TiTaN [P3m1], P substituting for N, 1 in 9
functional: mBEEF
electronic density of states near the Fermi level (within about 0.4 eV): 0.325 states/eV per atom

BeTe (beryllium telluride) [No. 216], Ge-on-Te substitution, 1 in 27
functional: r2SCAN
length of lattice vector a: 5.645 Å
average nearest-neighbor distance at the 4-coordinate dopant site: 2.365 Å
ΔV_atom/V_atom: -0.712 %

CrCo7 [No. 225], Mo-on-Cr substitution, 1 in 4
functional: SevenNet-l3i5 (machine-learned potential)
substitutional energy: 0.2 eV

Ge2C [No. 141], (110) facet, 3.7 Å film
functional: r2SCAN
surface energy γ: 1.6 J/m²

Ir2O2F3 [No. 15], (001) facet, 10.8 Å film
functional: HSE06
WF: 6.2 eV

In6Ga2As4SbP3 [No. 42]
functional: HSE06
remark: doubtful: it includes the strain energy of another functional's geometry
mixing energy relative to In3GaAs2Sb2 and In3GaAs2P2 in the Pmm2 structure: 4.914 meV atom⁻¹

hexagonal gadolinium(III) oxide, As-on-O substitution (4-fold site), 1 in 18
functional: HSE06
calculated widest band gap in the vicinity of the Fermi level: 2.123 eV
calculated ε(lowest unoccupied) − ε(highest occupied): 1.169 eV
total spin magnetic moment of the cell: 85 Bohr magnetons
maximum spin magnetic moment on a single atom: 6.965 Bohr magnetons
lab value: undoped Gd2O3 (Ia-3): band gap = 5.2 eV

SnPtGe [No. 216], (110) facet, 4.4 Å film
functional: r2SCAN
mean nearest-neighbour distance: 2.534 Å
slab thickness d between the centres of the outermost atoms: 3.088 Å
minimum atomic pair distance r_min: 2.423 Å

CoAlCl6, Ge substituting for Co in a sheet, 1 in 4
functional: HSE06
remark: doubtful: the cells may be in different spin or electronic states, so their differences needn't come from the stated change
calculated widest band gap in the vicinity of the Fermi level: 0.821 eV
calculated ε(lowest unoccupied) − ε(highest occupied): 0.821 eV
total spin magnetic moment of the cell: 11 Bohr magnetons
maximum spin magnetic moment on a single atom: 3.065 Bohr magnetons

Y3Cu4Si2 [No. 12], neutral vacancy on the Y sublattice (site 2 of 2), 27-atom cell
functional: r2SCAN
electronic density of states near the Fermi level (within about 0.4 eV): 0.464 states/eV per atom

Ca3Mg2Al7, film, in (100) orientation,, about 14 Å thick (on the ordered crystal's own axes), with Sn for the outermost Al
functional: LDA
remark: doubtful: a label or description may not fit the structure that was computed
electronic density of states near the Fermi level (within about 0.2 eV): 0.421 states/eV per atom

InGaAsSb [No. 17], (110) facet, 8.6 Å film
functional: r²SCAN+rVV10+SOC
ionization potential: 4.9 eV

RuOs2Pd4 [No. 12]
functional: BEEF-vdW
average volume per atom: 15 Å^3/atom

Sc5GeSe5 [C2/m]
functional: HSE12s
average volume per atom: 22 Å^3/atom

ScInAl2N4 [No. 12]
functional: PET-OMat-S (machine-learned potential)
bulk modulus K: 199 GPa

FeCo2Pt [No. 99], (110) facet, 7.4 Å film
functional: MVS
net magnetization: 1.8 Bohr magnetons per atom

MgNi [No. 194], (10-10) facet, 4.3 Å film
functional: HSE06
WF: 3.6 eV

perovskite YVO3 [No. 62], (100) facet, 5.6 Å film
functional: PBEsol+DMFT
calculated energy band gap: 1.0 eV
lab value: YVO3 (Pnma): optical gap = 1.6 eV (at a low temperature, by spectroscopic ellipsometry, on a single crystal)

Cs2Se (caesium selenide) [No. 43], (010) facet, 14.4 Å film
functional: HSE06
CBM depth below vacuum: 0.7 eV

SnGe3Se3Te [No. 160], (11-20) facet, 10.1 Å film
functional: PBEsol
surface energy γ: 0.4 J/m²

Zr7C2N5 [No. 2], neutral vacancy on the Zr sublattice (next to 6 N), 28-atom cell
functional: r²SCAN+D3(BJ)-ATM
electronic density of states near the Fermi level (within about 0.4 eV): 0.217 states/eV per atom

Mg2NbRh4In [No. 123], Al-on-In substitution, 1 in 4
functional: r2SCAN
substitutional energy: -1.0 eV

Y8Al [No. 139]
functional: HSE06
remark: doubtful: it includes the strain energy of another functional's geometry
formation energy per atom: 0.0 eV per atom

ordered In0.5Ga0.5Bi [No. 12], (110) facet, 12.8 Å film
functional: mBEEF
remark: doubtful
electronic density of states near the Fermi level (within about 0.2 eV): 0.391 states/eV per atom